Simulation summary

With DFT-r2SCAN, we obtain for B4 Mn3 [Immm] an atomization energy per atom of 5.31 eV per atom.
With DFT-HSE06, we obtain for Bi2 I4 O13 [P2$_{1}$2$_{1}$2$_{1}$] a cell parameter a of 5.872 Å, a b lattice parameter of 12.398 Å and a lattice constant c of 16.945 Å. In experiments on it, a = 5.683, b = 12.394, c = 16.849 Å (163 K, diffraction, on the paper's own axes).
Calculations on spinel ZnSc$_{2}$S$_{4}$ with DFT (LDA) yield a cell parameter a of 10.289 Å. As measured, it has a = 10.483 Å (spinel).
With PET-OMat (a learned potential that was trained on PBE), at its own relaxed structure and not DFT's, we obtain for B33 HfPt [Cmcm] a cell volume per atom of 19 A^3/atom. Measurements on HfPt (Pm-3m) find a volume of 16.85 Å³/atom (diffraction).
With HSEsol, we obtain for M'-YTaO$_{4}$ a formation energy per atom of -3.5 eV per atom. When it is measured, the formation enthalpy is -2067 kJ/mol (M' monoclinic, powder, 298 K, oxide melt solution calorimetry with literature oxide enthalpies).
With LAK, we obtain for Cl4 W1 [C2/m] a formation energy per atom of -1.1 eV per atom. Experiment gives it a formation enthalpy of -443 kJ/mol (298 K).
With vdW-DF2, we obtain for Cr2 O3 [R$\bar{3}$c] a cell volume per atom of 10 A^3/atom. As measured, it has a volume of 9.65 Å³/atom (diffraction).
With HSE06+D3, we obtain for corundum-type V$_{2}$O$_{3}$ a cell parameter a of 4.972 Å and a lattice constant c of 13.762 Å. In experiments on it, a = 4.933, c = 13.94 Å (α-Al2O3 type).
With r2SCAN+D4, we obtain for YAuGe [P63mc] a cell parameter a of 4.414 Å and a lattice constant c of 7.368 Å. Experiment gives it a = 4.41, c = 7.309 Å (diffraction).
With PBE0, we obtain for B2 YRh [Pm-3m] a magnetization M of 0.0 μB/atom.
With rev-vdW-DF2, we obtain for rock salt KBr [Fm$\bar{3}$m] a frequency of the q = 0 transverse optical mode of 119 cm⁻¹. Experimentally, it has a zone-centre TO phonon of 113 cm⁻¹ (rock-salt, single crystal, from assignment of second-order Raman spectra).
With vdW-DF2, we obtain for kagome-staircase Ni$_{3}$V$_{2}$O$_{8}$ (remark: in its own antiferromagnetic order) a magnetization M of 0.0 μB/atom.